When Mo3Al4B2 (C2/m) is calculated with r2SCAN meta-GGA, the average volume per atom is 12.8 Å^3/atom. When Ir$_5$Ta$_3$Sc$_2$ (P2$_1$/m, no. 11) is calculated with r2SCAN meta-GGA, the average volume per atom is 16.3 Å^3/atom. When RuCrTe$_3$ (Pmn2$_1$, no. 31) is calculated with r2SCAN+rVV10, the average volume per atom is 23.1 Å^3/atom. When MnFe2B4 (Immm) is calculated with r2SCAN meta-GGA, the average volume per atom is 7.9 Å^3/atom. When trirutile VTa$_2$O$_6$ is calculated with HSE06 hybrid DFT, the average volume per atom is 11.6 Å^3/atom. As measured, VTa2O6 (P42/mnm) has a volume of 11.05 Å³/atom (diffraction). When LiFeTaS3 (P3m1) is calculated with r2SCAN+rVV10, the average volume per atom is 16.3 Å^3/atom. We ran r2SCAN+U on Ni2IrO4 (Immm) and found that its average volume per atom is 10.7 Å^3/atom. When Pb$_3$Cu (Cmce, no. 64) (nonmagnetic calculation) is calculated with r2SCAN+rVV10, the average volume per atom is 25.4 Å^3/atom. We ran r2SCAN meta-GGA on YLiTe$_2$ (P2/m, no. 10) and found that its average volume per atom is 31.2 Å^3/atom. When BeCdO$_2$ (P4/nmm, no. 129) is calculated with r2SCAN meta-GGA, the average volume per atom is 11.1 Å^3/atom. We ran HSE06 hybrid DFT on Co$_2$MgO$_3$ (Cmc2$_1$, no. 36) and found that its average volume per atom is 11.9 Å^3/atom. We ran r2SCAN meta-GGA on MoMnKO$_4$F (C2/c, no. 15) and found that its average volume per atom is 15.4 Å^3/atom. We ran r2SCAN+D4 on Bi$_6$Po$_2$Te$_4$Se$_3$ (P-3m1, no. 164) and found that its average volume per atom is 33.6 Å^3/atom. We ran r2SCAN meta-GGA on W$_4$B (C2/m, no. 12) and found that its average volume per atom is 13.9 Å^3/atom. We ran r2SCAN+U on MgNiO$_4$B (P2$_1$/c, no. 14) and found that its average volume per atom is 9.2 Å^3/atom. We ran HSE06 hybrid DFT on Mg3Al3N5 (R-3m) and found that its average volume per atom is 11.2 Å^3/atom.